DFT results

With GGA-PBEsol, we obtain for RhZn7 in #225 a crystal density of 8.562 g cm⁻³, an average nearest-neighbour interatomic distance of 2.679 angstrom, a lattice parameter along the a axis of 7.576 angstrom and a ⟨dNN⟩ (Zn site, 12-fold coordination) of 2.679 angstrom.

With r²SCAN+rVV10, we obtain for MgGeSe2 in #123 a calculated bandgap energy of 0.0 eV.

With r²SCAN+rVV10, we obtain for CdCl2-type cobaltous chloride an elastic modulus C44 of 6.70 GPa, a largest atomic spin magnetic moment of 2.624 Bohr magnetons and a νH of 0.294. In experiments on it, the ordered moment is 3.1 μB (rhombohedral, for Co, neutron diffraction).

Calculations on Ti3Fe4In in #123 with r²SCAN yield a crystal density of 7.572 g cm⁻³, an average nearest-neighbour interatomic distance of 2.535 angstrom, a lattice parameter along the a axis of 2.966 angstrom, a length of lattice vector c of 12.01 angstrom and a ⟨dNN⟩ (In site, 14-fold coordination) of 2.834 angstrom.

Calculations on PbSn2CdTe4 in #25 (constrained to the PbSn2ZnTe4 lattice) with GGA-PBEsol yield a D(E) averaged from about 0.2 eV below to about 0.2 eV above EF of 0.124 states/eV per atom.

With MS-PBEl, we obtain for magnetite (Fe3O4) in Fd-3m (+2% uniaxial strain along [110], other dimensions held) a calculated bandgap energy of 0.0 eV.

Calculations on Zr2BiAs in #166 with GGA-PBEsol yield an elastic modulus C13 of 84.68 GPa, an elastic modulus C33 of 155.3 GPa, an elastic modulus C44 of 81.80 GPa, a νH of 0.285, a longitudinal sound velocity vl (polycrystalline) of 4.504 km s⁻¹ and a transverse sound velocity vt of the polycrystalline aggregate of 2.469 km s⁻¹.

Calculations on cubic YSn3 with PET-MAD-S 1.6 (machine-learned potential) yield a lowest zone-centre optic mode frequency (negative when imaginary) of 53.06 cm-1.

With TPSS, we obtain for delafossite ScCuO2 in #166 (+3% equibiaxial strain in (0001)) a calculated bandgap energy of 2.3 eV. When unstrained ScCuO2 (3-layer polytype, R-3m) is measured, the optical gap is 3.88 eV (powder, UV-vis absorption spectra).

With HSE06, we obtain for Co6PtGe4 in P3m1 (+3% biaxial strain in the (0001) plane) (remark: doubtful: this method may have relaxed the cell to another structure than the given one) an atomic volume of 14 Å³/atom.

With HSE06, we obtain for HfFeCo4 in F-43m a calculated bandgap energy of 0.0 eV.

Calculations on cubic cadmium(II) selenide in #216 (+2.4% equibiaxial strain in (110)) with LDA (remark: doubtful: the gap is so narrow that the bands may be crossed or inverted) yield a calculated bandgap energy of 0.1 eV. When unstrained CdSe (sphalerite, F-43m) is measured, the band gap is 1.7 eV (300 K, direct).

Calculations on Bi2GeN in P63/mmc with r²SCAN yield a crystal density of 9.776 g cm⁻³, an average nearest-neighbour interatomic distance of 2.712 angstrom, a lattice parameter along the a axis of 3.507 angstrom, a length of lattice vector c of 16.09 angstrom and a ⟨dNN⟩ (Bi site, 3-fold coordination) of 2.552 angstrom.

With GGA-PBEsol, we obtain for CaNiSn in #129 (+1% [001] uniaxial strain) an atomic volume of 22 Å³/atom.

Calculations on RuO2 (ruthenia) in #12 (biaxially strained by +1% in the (001) plane, cell otherwise fixed) with MACE-MPA-0 (machine-learned potential) yield a strain energy per atom of 2.916 meV per atom and a ⟨σ∥⟩ (tension positive) of 3.995 GPa.

Calculations on YNiCu in Pmma with HSE06 yield an atomic volume of 18 Å³/atom.

Calculations on HfZr3STe7 in P3m1 (at 3 GPa) with rev-vdW-DF2 yield an atomic volume of 27 Å³/atom.

Calculations on CrNi2 in #62 with HSE06 yield a calculated bandgap energy of 0.0 eV.

With r²SCAN+SOC, we obtain for Cs2InI5 in #123 an atomic volume of 52 Å³/atom.

Calculations on Au7In2Ga2 in #12 with PET-OMAD-S (machine-learned potential) yield a B0 of 95 GPa.

Calculations on YPt3B2 in #191 with BEEF-vdW yield a D(E) averaged from about 0.2 eV below to about 0.2 eV above EF of 0.652 states/eV per atom.

With GGA-PBE, we obtain for Nb9Fe2Co2Si in #140 a largest atomic spin magnetic moment of 1.640 Bohr magnetons.

With GGA-PBEsol, we obtain for ordered Cs0.75Rb0.25Br in #229 a B0 of 16 GPa.

Calculations on Cu3Al in Pm-3m (on the lattice of Ni3Al) with GGA-PBEsol yield an elastic modulus C44 of 137.0 GPa and a νH of 0.357.

Calculations on VCrGaC in #164 with PBEsol+DMFT yield a long-time d-shell moment in the paramagnet (maximum over sites) of 0.290 Bohr magnetons, a maximum short-time (τ = 0) d-shell moment of 1.946 Bohr magnetons and a mass enhancement m*/m of 1.279.

With GGA-PBEsol, we obtain for HfZrSi2O8 in Cm a reciprocal of the direction-averaged inverse hole effective mass of 3.228 m0.

Calculations on Pb7Si4C3 in #160 with GGA-PBEsol yield an atomic volume of 24 Å³/atom.

Calculations on ZrNi2Sb in P63/mmc with GGA-PBEsol yield an elastic modulus C33 of 224.3 GPa, an elastic modulus C44 of 76.91 GPa, a νH of 0.316, a longitudinal sound velocity vl (polycrystalline) of 5.383 km s⁻¹, a transverse sound velocity vt of the polycrystalline aggregate of 2.792 km s⁻¹ and a Debye temperature ΘD from the average sound velocity of 373.2 K.

Calculations on Mn2PtIn3 in #123 with LDA yield a D(E) averaged from about 0.2 eV below to about 0.2 eV above EF of 0.696 states/eV per atom, a spin polarization around the Fermi energy of -16.03 % and a largest atomic spin magnetic moment of 3.213 Bohr magnetons.

Calculations on TaSi5CGe5 in #156 with GFN1-xTB (tight binding) yield a D(E) averaged from about 0.4 eV below to about 0.4 eV above EF of 0.731 states/eV per atom.

Calculations on hcp argon (under 4 GPa) with HISS yield a calculated bandgap energy of 11.8 eV. Measurements on Ar (solid) at ambient pressure find a band gap of 14.2 eV (direct).

With MACE-MPA-0 (machine-learned potential), we obtain for Mg4PdPt2 in #166 (remark: without LO-TO splitting) an ω_max(Γ) of 278 cm-1.